Simulation summary

Q: What does PBE+D3(BJ) give for hexagonal W2MoTaS8 [P-6m2]?
A: The crystal density is 7.045 g/cm3, the average nearest-neighbor distance is 2.420 Å, the lattice parameter a is 3.190 Å, the unit cell dimension c is 24.09 Å and the mean Ta-site bond distance (CN = 6) is 2.444 Å.

Q: What does DFT (PBEsol) give for trigonal Au3CdSn [P3m1] (strained +2.4% in shear between [11-20] and [0001])?
A: The calculated energy gap is 0.0 eV.

Task: estimate the WC result for Rh2Cu [I4/mcm] (+1.5% biaxial strain in the (100) plane).
Answer: net spin moment 0.5 μB per atom

Q: What does DFT (PBE) give for trigonal GaNbC2 [P3m1]?
A: The crystal density is 5.621 g/cm3, the average nearest-neighbor distance is 2.030 Å, the lattice parameter a is 3.410 Å, the unit cell dimension c is 16.43 Å and the mean Nb-site bond distance (CN = 4) is 2.068 Å.

Task: estimate the DFT (r2SCAN) result for orthorhombic Pb2Ti2N3F3 [Pmmm] (remark: doubtful: the gap is so narrow that the bands may be inverted).
Answer: directionally averaged hole effective mass (harmonic mean) 0.318 mₑ

Task: estimate the DFT (LDA) result for rhombohedral PbSi6C4Ge3 [R3m].
Answer: volume 15 A^3/atom

When unstrained SiC (cubic, F-43m) is measured, the smallest direct gap is 6.0 eV (300 K).
Task: estimate the DFT (LDA) result for cubic SiC [F-43m] (same cell size and shape as GeC).
Answer: calculated direct band gap 4.460 eV

Q: What does MACE-MPA-0 (machine-learned potential) give for In2GaAlN4 [Pm] (+3% biaxial strain in the (010) plane)?
A: The volume is 14 A^3/atom.

In experiments on MnSO4 (Cmcm), a = 5.267, b = 8.046, c = 6.848 Å (diffraction, on the paper's own axes). In experiments on unstrained MnSO4 (α, Cmcm), the density is 3.47 g/cm³ (X-ray density, from lattice constants).
Task: estimate the DFT (PBE) result for alpha-MnSO4 ((100) plane strained biaxially by +1.5%).
Answer: lattice parameter a 5.278 Å, unit-cell parameter b 8.300 Å, unit cell dimension c 7.027 Å, crystal density 3.259 g/cm3, average nearest-neighbor distance 1.591 Å and smallest first-neighbour distance of sulfur 1.475 Å

Q: What does DFT (PBEsol) give for trigonal Li13Sn5 [P-3m1] (+1.6% uniaxial deformation along [1-100], cell otherwise fixed)?
A: The near-Fermi-level density of states (DOS, window half-width ≈ 0.4 eV) is 0.189 states/eV per atom, the strain energy Es is 1.099 meV per atom and the stress along the uniaxial loading direction (positive for tension) is 1.225 GPa.

Q: What does hybrid DFT (HSE06) give for a sheet of CdTiCl6 (biaxial in-plane strain ε = +2.4%)?
A: The valence band maximum below the vacuum level is 8.8 eV.

Task: estimate the LAK result for tetragonal Li2VSe2 [P-4m2] (magnetic moments reversed on every other (001) plane) (remark: doubtful: it includes the strain energy of another functional's geometry).
Answer: energy relative to the solution obtained from ferromagnetic initial spins -6.71 meV per V atom